DFT results

compound & symmetry & system & method & remark & result & measured \\
\hline
CuC2N3 & Cmcm & -2% biaxial strain in the (001) plane & r²SCAN+D3(BJ) & without LO-TO splitting & maximum zone-center phonon frequency (no LO-TO splitting) 2409 cm^-1 & unstrained CuC2N3 (Cmcm): highest zone-centre phonon 2294 cm⁻¹ (powder, Raman and infrared spectroscopy) \\
B1 Ga2 In2 N5 & #119 & - & r2SCAN & - & theoretical bandgap 1.06 eV & - \\
Ni2Zn2Ge & P-3m1 & - & AM05 & doubtful: the average over energy may be far from the value at the Fermi level itself, and can even change the other way & N(E) within ~0.2 eV of E$_{F}$ 0.438 states/eV per atom & - \\
Ba1 Ca2 S6 Sr3 & #8 & - & PBEsol & - & average ε$_{∞}$ 5.035; directionally averaged long-wavelength refractive index 2.244 & - \\
germanium carbide & #166 & -1% isotropic strain within the (0001) plane & r2SCAN & - & perpendicular strain ε$_{⊥}$ along the (0001) normal 0.154 % & - \\
C1 Hf3 O2 & #71 & - & PBEsol & - & atomic volume 11.8 Å3/atom & - \\
B1 N2 Na2 Rb1 & #139 & with the lattice vectors of KNa$_{2}$BN$_{2}$ & HSE06+BSE & - & E$_{B}$ of the lowest-lying direct exciton 0.799 eV; RI at 589 nm (incl. excitons) 1.950 & - \\
Al2 Nb1 Ru4 Ti1 & #25 & - & LDA & doubtful: it includes the strain energy of another functional's geometry & ΔE$_{f}$ -0.37 eV atom⁻¹ & - \\
Bi2 Ga1 In1 & #122 & - & PET-MAD-S 1.6 (machine-learned potential) & - & lowest zone-center optical phonon frequency (negative if imaginary) 35.44 cm^-1 & - \\
chalcopyrite CGSe & #122 & +0.5% isotropic strain within the (100) plane & PBEsol & without LO-TO splitting & maximum zone-center phonon frequency (no LO-TO splitting) 243 cm^-1 & unstrained CuGaSe2 (I-42d): highest zone-centre phonon 257 cm⁻¹ (polarised infrared reflectivity) \\
Pt5 Ta1 & #12 & -3% isotropic strain within the (001) plane & r2SCAN & - & atomic volume 15.2 Å3/atom & - \\
Co2HfSi2 & I4/mmm & - & OFR2 & - & atomic volume 12.9 Å3/atom & - \\
Cd5 Hg3 Se4 Te4 & #160 & - & Stillinger-Weber (force field) & - & lowest zone-center optical phonon frequency (negative if imaginary) 18.30 cm^-1 & - \\
Al4 Cu1 Ni1 Pt2 & #65 & - & PET-OMat-S (machine-learned potential) & doubtful: it relaxed to a cell whose proportions differ from the given one's by over 8% & ΔE$_{f}$ -0.69 eV atom⁻¹ & - \\
Be1 Ge1 Na2 Se4 & #82 & - & r2SCAN & - & average ε$_{∞}$ 5.241; directionally averaged long-wavelength refractive index 2.289; optical anisotropy Δn (n$_{e}$ − n$_{o}$) 0.002 & - \\
L12 TiIr3 & Pm-3m & +1% biaxial strain in the (001) plane & LDA & - & atomic volume 14.0 Å3/atom & unstrained TiIr3 (Pm-3m): volume 14.36 Å³/atom (diffraction) \\
LiHfRhSi & F-43m & - & TM & - & ΔE$_{f}$ -0.80 eV atom⁻¹ & - \\
Ni1 Pt1 Sn2 & #164 & - & HSE06 & - & stiffness matrix element C13 90.07 GPa; stiffness matrix element C33 254.1 GPa; stiffness matrix element C44 75.00 GPa; polycrystalline Poisson's ratio ν (Hill average) 0.331; polycrystalline P-wave velocity 4.276 km/s; aggregate shear-wave velocity V$_{S}$ 2.151 km/s & - \\
Pd2Sn2Se5S & Cm & - & rVV10 & - & bulk modulus K 30 GPa & - \\
NaLiAgP & F-43m & - & PBEsol+D3(BJ) & doubtful: so small a gap may close between the k-points & theoretical bandgap 0.10 eV & - \\
Cl1 F5 Ti1 Zr1 & #107 & - & vdW-DF-C09 & not the ground state & theoretical bandgap 0.00 eV & - \\
Ir1 Rh3 & #221 & - & RPA@PBEsol & doubtful: it includes the strain energy of another functional's geometry & ΔE$_{f}$ 0.00 eV atom⁻¹ & - \\
Ga1 In1 S2 Se1 & #36 & uniaxial strain ε = -1.5% along [010] & MVS & - & theoretical min. direct gap 2.743 eV & - \\
Cu1 Ta1 Ti1 & #129 & - & EAM (force field) & without LO-TO splitting & maximum zone-center phonon frequency (no LO-TO splitting) 243 cm^-1 & - \\